Simulation summary

At the HSE06@PBE level, cubic diamond (C) shows a computed smallest direct gap of 6.925 eV. In the lab, it shows a smallest direct gap of 7.3 eV (ultraviolet reflectance with Kramers-Kronig analysis).
According to rev-vdW-DF2, hexagonal Pd2Si (7.5 GPa) has a volume of 13.8 Å³ per atom. Experiment gives Pd2Si (P-62m) at ambient pressure a volume of 13.94 Å³/atom (diffraction).
According to r²SCAN, PdPtOTe in Pmm2 (remark: doubtful) has a density of states within about 0.2 eV of the Fermi level of 0.096 states/eV per atom.
At the BKS (force field) level, fluorite-type SiO2 shows an energy relative to the P3221 structure of 806.5 meV/atom.
At the PBE level, tetragonal K2TaBiO6 in P4/mmm, tetragonal (10 GPa) shows a lattice constant a of 4.039 Å, a lattice constant c of 8.080 Å, a density of 7.106 g/cm³, a mean distance to the nearest neighbour of 2.161 Å and a mean distance from the Bi site to its 6 nearest neighbours of 2.043 Å.
At the SevenNet-0 (machine-learned potential) level, α-cristobalite GeO2 in P41212, tetragonal (-0.5% uniaxial strain parallel to [110]) shows an energy relative to the unstrained cell of 0.037 meV/atom and a uniaxial stress, positive in tension of -0.150 GPa.
According to r²SCAN, hexagonal ScC2 in P6/mmm, hexagonal has a density of states within about 0.2 eV of the Fermi level of 0.316 states/eV per atom and a mean Fermi velocity of 6.907 10⁵ m/s.
At the PET-OMAD-S (machine-learned potential) level, K2CdSiSe4 in I-4 shows an elastic constant C11 of 52.04 GPa, an elastic constant C12 of 20.42 GPa, an elastic constant C13 of 17.81 GPa, an elastic constant C33 of 21.00 GPa and an elastic constant C44 of 9.07 GPa.
At the LDA level, a 2D form of Sb (both in-plane lattice constants changed by +2%) shows an energy relative to the unstrained cell of 7.822 meV/atom and a mean in-plane stress, positive in tension of 1.374 N/m.
At the PET-OMat-S (machine-learned potential) level, D022 VAl3 in I4/mmm shows a volume of 14.7 Å³ per atom.
According to Stillinger-Weber (force field), rhombohedral Zn5S3SeTe in R3m, rhombohedral (-3.6% biaxial strain in (0001), no Poisson relaxation) has an energy relative to the unstrained cell of 49.94 meV/atom and a mean in-plane stress, positive in tension of -10.60 GPa.
At the PBE+D3(BJ) level, hexagonal WS2 in P63/mmc, hexagonal (+4.5% uniaxial strain parallel to [1-100]) shows a lowest optical phonon at the zone centre (negative if imaginary) of 27.27 cm⁻¹.
According to PET-OMat-S (machine-learned potential), trigonal Pb2ZnSeTe2 in P-3m1, trigonal has a formation energy of -0.37 eV per atom.
At the LDA level, tetragonal WMoO6 in P4cc, tetragonal (+1% biaxial strain parallel to (001)) (remark: doubtful: the result may have an error that comes from the set-up or the analysis) shows an electron effective mass of 0.22 electron masses.
At the r²SCAN level, orthorhombic BiOBr in Pnma, orthorhombic (+1.5% biaxial strain parallel to (001)) shows a volume of 22.9 Å³ per atom. Measurements on unstrained BiOBr (P4/nmm) find a volume of 20.64 Å³/atom (diffraction).
According to optB88-vdW, SrPbRu2O6 in I-42m (-0.5% biaxial strain in the (110) plane) has a magnetic moment of 0.27 μB per atom.
According to optB88-vdW, orthorhombic Zr3Sn3N8 in Imm2, orthorhombic has a hole mass (harmonic mean over directions) of 0.725 m_e.
At the PET-OMat-S (machine-learned potential) level, Ca2MgNiO6 in P4/mmm shows a bulk modulus of 104 GPa.
According to GW (G₀W₀@PBE), CsMgF3 in Pm-3m (+1.6% biaxial strain in the (001) plane) has a computed band gap of 10.34 eV.
At the PBE+U level, Sr6Mn2Rh3O15 in R32 shows a largest spin moment on one atom of 3.020 μB.
According to LDA, a 2D form of SnSSe has an electron affinity of 5.53 eV.
According to HSE06@PBE, cubic Mg3CdTe4 in P-43m, cubic (+2.25% [001]/[110] shear strain) has a computed band gap of 2.44 eV. Experiment gives Mg3CdTe4 (alloy, F-43m) a band gap of 2.8 eV (film).
At the r²SCAN level, rhombohedral YGa2AlN4 in R3m, rhombohedral shows a formation energy of -0.77 eV per atom.
At the PBE level, orthorhombic ZrTiSi2 in Cmmm, orthorhombic shows a density of 4.946 g/cm³, a mean distance to the nearest neighbour of 2.649 Å, a lattice constant a of 3.786 Å, a lattice constant b of 4.537 Å, a lattice constant c of 7.632 Å and a mean distance from the Zr site to its 12 nearest neighbours of 2.921 Å.
At the PBE level, hexagonal TaNb6N7 in P-6m2, hexagonal (+2.4% biaxial strain parallel to (0001)) shows a lattice constant a of 3.030 Å, a lattice constant c of 20.04 Å, a density of 8.717 g/cm³, a mean distance to the nearest neighbour of 2.259 Å, a shortest distance from Nb to its first shell of neighbours of 2.258 Å and a longest distance from Nb to its first shell of neighbours of 2.268 Å.
At the PBEsol level, orthorhombic NbRh in Pmma, orthorhombic (+2% uniaxial strain parallel to [010]) shows a density of states within about 0.2 eV of the Fermi level of 1.054 states/eV per atom, a mean Fermi velocity of 3.886 10⁵ m/s, an energy relative to the unstrained cell of 4.909 meV/atom and a uniaxial stress, positive in tension of 4.914 GPa.
At the PET-MAD-S 1.6 (machine-learned potential) level, orthorhombic Ta2O5 in Pmmn, orthorhombic (+2% biaxial strain in (100), no Poisson relaxation) shows an energy relative to the unstrained cell of 14.52 meV/atom and a mean in-plane stress, positive in tension of 7.875 GPa.
According to PET-MAD-S 1.6 (machine-learned potential), monoclinic ZrWSi4 in C2/m, monoclinic has a lowest optical phonon at the zone centre (negative if imaginary) of 175.9 cm⁻¹.
At the BLYP level, FePtNi6 in P4/mmm shows a magnetic moment of 0.86 μB per atom.
According to PBEsol, trigonal Ga2AlN3 in P3m1, trigonal (P3m1 configuration, 17% heteroatomic pairs) has a computed band gap of 2.34 eV. Measurements on Ga2AlN3 (alloy, P63mc) find a band gap of 4.09 eV (film, photoluminescence peak).
According to PBEsol, monoclinic Ti3CrN4 in C2/m, monoclinic has a lattice constant a of 9.703 Å, a lattice constant b of 2.964 Å, a lattice constant c of 5.100 Å, a density of 5.787 g/cm³, a mean distance to the nearest neighbour of 2.045 Å and a β of the conventional cell of 100.1 °.
At the LDA level, Co2NiSi6 in I4/mmm (-2% uniaxial strain along [100]) shows a computed band gap of 0.00 eV.